Simulation summary

Calculations on ErNbMo4 [F-43m] (-1% uniaxial strain along [110]) with DFT (PBEsol) yield a DOS near EF (about ±0.2 eV) of 3.187 states/eV per atom, a spin polarisation of the electronic states near the Fermi level of -82.25 %, a largest local magnetic moment (spin contribution) of 2.616 Bohr magnetons, a strain energy of 64.58 meV per atom and a uniaxial tensile stress (negative in compression) of -1.166 GPa.
Calculations on YNbN2S [P-6m2, no. 187] (+1% axial strain in the [0001] direction) with MACE-MPA-0 (machine-learned potential) yield a strain energy of 0.690 meV per atom and a uniaxial tensile stress (negative in compression) of 1.448 GPa.
Calculations on SbVNbO6 [P-1] with PBE+U yield a magnetic moment of 0.1 μ_B/atom.
With optB88-vdW, we obtain for HfPtSe4 [P2/m, no. 10] (remark: doubtful: the gap is so narrow that the bands may be crossed or inverted) a calculated lowest direct band-gap energy E_dir of 0.562 eV.
Calculations on ScGaO3 [R3c] (-1% uniaxial strain along [0001]) with GLLB-SC (remark: doubtful) yield a direction-averaged hole mass mh (harmonic mean) of 1.021 m₀.
With PBE+D3(BJ), we obtain for 4H-CdI2 a ρ_calc of 5.722 g/cc, a mean nearest-neighbour (NN) spacing of 3.001 Å, a lattice parameter a of 4.245 Å, a c-axis lattice parameter of 13.62 Å and a shortest Cd–X distance (X any atom) of 3.000 Å. Experiment gives it a density of 5.67 g/cm³ and a = 4.24, c = 13.67 Å (Cd(OH)Cl type (C27)).
With hybrid DFT (HSE06), we obtain for a 2D form of MoSSe a calculated lowest direct band-gap energy E_dir of 2.078 eV.
Calculations on SiC [P-6m2] with PET-OMat-S (machine-learned potential) yield a relative total energy (Cm phase taken as zero) of 567.4 meV per atom.
With hybrid DFT (HSE06), we obtain for CdMg4S3Se2 [R3m] a calculated lowest direct band-gap energy E_dir of 3.273 eV.
Calculations on δ-WC (keeping the WN lattice) with DFT (r2SCAN) yield a DOS near EF (about ±0.2 eV) of 0.140 states/eV per atom.
Calculations on In2GaAlO6 [R3, no. 146] (-1.5% axial strain in the [11-20] direction) with DFT (PBEsol) yield a lattice parameter a of 5.214 Å, a c-axis lattice parameter of 13.64 Å, a ρ_calc of 6.621 g/cc, a mean nearest-neighbour (NN) spacing of 1.950 Å, a shortest O–X distance (X in the first shell) of 1.879 Å and a maximum distance from O to its first-shell neighbors of 2.284 Å.
Calculations on CsCrS2 [R-3m] with DFT (r2SCAN) yield a magnetic moment of 0.8 μ_B/atom.
Calculations on SrPbCrNbO6 [F-43m, no. 216] with hybrid DFT (HSE06) yield a calculated band gap of 3.2 eV.
Calculations on rock-salt AgBr [Fm-3m, no. 225] (-1% (111) biaxial strain) with AM05 yield a cell volume per atom of 23 A^3/atom. Experimentally, unstrained AgBr (Fm-3m) has a volume of 24.07 Å³/atom (diffraction).
With GFN1-xTB (tight binding), we obtain for GeSi3C3Sn [P3m1] a DOS near EF (about ±0.2 eV) of 0.130 states/eV per atom.
With DFT (PBEsol), we obtain for TlBiSe2 [R-3m, no. 166] ((0001) in-plane biaxial strain of +2.4%, no out-of-plane cell relaxation) a calculated band gap of 0.0 eV.